Calculated properties

- ZrGeO4 [I-4m2, tetragonal], (110)-plane biaxial strain: +4.5%: DFT-PBE volume 13.5 Å3/atom [measured: unstrained ZrGeO4 (I41/a): volume = 10.41 Å³/atom (diffraction)]
- Pt2Ni2SiGe3 [Pm, monoclinic], (001)-plane biaxial strain: -2%: DFT-PBEsol computed band gap 0.00 eV
- ScBiO4 [I-4, tetragonal]: DFT-PBEsol Voigt–Reuss–Hill shear modulus 4.75 GPa, Young's modulus (Voigt–Reuss–Hill average) 12.03 GPa, C11 19.42 GPa, C12 -1.21 GPa, C13 6.19 GPa
- AlGa3O6 [Cm, monoclinic]: PBE+D3(BJ) harmonic mean of the directional hole effective masses 3.217 mₑ
- BaCaZr2O6 [I-42m, tetragonal]: DFT-r2SCAN computed band gap 4.24 eV
- SnNbMoSe6 [P3m1, trigonal]: rev-vdW-DF2 density of electronic states g(E) within roughly 0.2 eV on either side of the Fermi level 0.426 states/eV per atom
- trigonal Se, (10-10) biaxial strain, ε∥ = +1.6%, ε⊥ = 0: PBE+D3(BJ) strain energy Es 2.557 meV per atom, ⟨σ∥⟩ (tension positive) 1.440 GPa
- SrCN2 [R-3m, rhombohedral]: PET-OMat-S (machine-learned potential) volume 10.5 Å3/atom
- AlB3N4 [Imm2, orthorhombic], 6 GPa: PBEsol+D3(BJ) (remark: doubtful) harmonic mean of the directional hole effective masses 1.149 mₑ
- HfMoN2 [P-3m1]: DFT-PBE density of electronic states g(E) within roughly 0.2 eV on either side of the Fermi level 0.270 states/eV per atom, mean carrier speed at the Fermi energy 3.883 10⁵ m/s
- In5GaTe2Se4, free-standing 2D crystal, ε_biax = -1.5% in plane: revPBE (remark: doubtful) E_vac − E_CBM 3.79 eV
- YAlO3 [R-3c, rhombohedral]: revPBE computed lowest direct bandgap 5.123 eV
- CuInAsCl [I212121, orthorhombic], (100)-plane biaxial strain: +1%: PET-OMat-S (machine-learned potential) volume 25.9 Å3/atom
- SiO2 [Cc, monoclinic], -3.6% strain applied along the [010] axis: rev-vdW-DF2 volume 14.0 Å3/atom [measured: unstrained SiO2 (Cc): volume = 14.74 Å³/atom (diffraction)]
- Hf3Si3N8 [R-3m, rhombohedral]: DFT-PBE (remark: doubtful) density of electronic states g(E) within roughly 0.4 eV on either side of the Fermi level 0.046 states/eV per atom
- Li6NiV2F18 [C2/m]: PBE+U formation energy -2.88 eV atom⁻¹